Computed values

Mg4ZnCdO6 (space group Pm), -1% equibiaxial strain in (001) / MACE-MPA-0 (machine-learned potential) / volume 10.3 Å^3/atom
Ni2Si (space group Fm-3m) / DFT (PBE) / bulk modulus B 168 GPa [expt.: Ni2Si (Pbnm, Pnma): bulk modulus = 147 GPa (third-order Birch-Murnaghan fit to 75 GPa, X-ray diffraction)]
MoSeTe (space group P63mc), P = 8 GPa / HSE06@PBE / computed band gap 0.67 eV
BaSrHfTiO6 (space group F-43m), -2.25% equibiaxial strain in (001) / r2SCANh / computed band gap 3.81 eV
Ag2Mg2CO (space group R3m) / PBEsol+D3(BJ) / mean density of states in a window of roughly ±0.2 eV centred on E_F 0.236 states/eV per atom
B2 AlIr / DFT (PBE) (remark: doubtful) / mean density of states in a window of roughly ±0.2 eV centred on E_F 0.284 states/eV per atom
hcp Mg (space group P63/mmc) / PET-OMAD-S (machine-learned potential) / volume 22.4 Å^3/atom [expt.: volume = 23.24 Å³/atom (diffraction)]
Cu2GaAlO4 (space group Pnnm), -3% biaxial strain in the (001) plane / DFT (PBEsol) / electron effective mass 0.62 m_0
MgZn2Se3 (space group Pmm2) / DFT (PBE) / bulk modulus B 52 GPa
CdZnW2O8 (space group P2), -1.5% equibiaxial strain in (100) / DFT (PBE) (remark: doubtful) / harmonic mean of the directional hole effective masses 1.081 m_0
Mn6FeCu (space group Pm-3) / r2SCAN meta-GGA (remark: doubtful) / volume 10.5 Å^3/atom
Mg5ZnO6 (space group P31m) / r2SCAN meta-GGA / electron effective mass 0.35 m_0
LaNaOS (space group P4/nmm) / PBE+D3(BJ) (remark: doubtful) / minimum optical phonon frequency ω_min at the Γ point (imaginary modes negative) 113.7 cm-1
HInO2 (space group Pmn21), -3% axial strain in the [001] direction / DFT (PBEsol) (remark: doubtful) / harmonic mean of the directional hole effective masses 1.068 m_0
GaTe, two-dimensional (2D) nanosheet / r2SCAN meta-GGA / IP 5.18 eV
CdInGaSe4 (space group I-4), -4.5% biaxial strain in the (110) plane, other dimensions held / DFT (PBEsol) / computed minimum direct energy gap 0.866 eV